r2SCAN+SOC run on ScSrSb [No. 139], V_Sb^{0}, relative to the pure elements, supercell of 30 atoms (remark: doubtful: it includes the strain energy of another functional's geometry) finished: energy of formation = 4.45 eV
HSE06 run on GaPdLa [No. 187], Pt_Pd, 5.56% Pt substitution finished: DOS within ~0.4 eV of E_F = 0.622 states/eV per atom
r²SCAN run on Zn2Cd4Se3Te3 [No. 156], Cu_Cd (site 3 of 4), 1 out of 12 finished: calculated widest DOS gap near the Fermi level E_F = 0.671 eV, calculated energy gap between occupied and unoccupied states = 0.000 eV
r²SCAN run on (010)-oriented MnP-type iridium monosilicide surface, 8.1 Å slab finished: vacuum work function = 5.01 eV [experiment: IrSi (Pnma): work function 5.08 eV (photoemission in UHV)]
PBEsol run on (100)-oriented ordered In0.25Ga0.75 surface [No. 139], 10.2 Å slab finished: surface energy γ = 0.62 J/m^2
vdW-DF run on Ga3YLa2N6 [No. 5] (remark: doubtful: it includes the strain energy of another functional's geometry) finished: excess enthalpy over a mechanical mixture of P3121 LaGaN2 and P3121 YGaN2 = 4.444 meV/atom
r²SCAN run on Al3Co2RhHf3, (10-10) surface slab, approximately 12 Å thick, indexed in the ordered unit cell, with Zr on the outermost Hf sites finished: DOS within ~0.2 eV of E_F = 0.727 states/eV per atom
HSE06 run on (100)-oriented PdCaBN surface [No. 129], 9.3 Å slab finished: calculated lowest direct band-gap energy E_dir = 0.455 eV
r2SCAN+D3(BJ) run on Ga2In2S3Se3 [No. 8], S_i^{0}, relative to the pure elements, supercell of 30 atoms finished: energy of formation = 1.29 eV
PBEsol run on (11-20)-oriented Y3AsS2 surface [No. 164], 9.8 Å slab finished: DOS within ~0.2 eV of E_F = 0.521 states/eV per atom
BEEF-vdW run on Mo3Ta [No. 129] finished: DOS within ~0.4 eV of E_F = 0.497 states/eV per atom
r2SCAN+D3(BJ) run on Zn4Pd8Pt4TaSc15 [No. 160] finished: DOS within ~0.4 eV of E_F = 0.676 states/eV per atom
r2SCAN+D3(BJ) run on Sn2TaS3Te2Se [No. 8] finished: DOS within ~0.4 eV of E_F = 0.348 states/eV per atom, excess enthalpy over a mechanical mixture of Cm TaSn2S3Se3 and Cm TaSn2S3Te3 = -7.465 meV/atom
PBEsol run on (110)-oriented Ga3Co2Mn surface [No. 123], 7.8 Å slab finished: net magnetization = 0.59 μB/atom
PBEsol run on Cu2SrO4 [No. 88], Pt_Cu, 1 out of 8 finished: energy of substitution = 0.11 eV
r²SCAN run on (110)-oriented CuPt5 surface [No. 12], 8.0 Å slab finished: surface energy γ = 2.00 J/m^2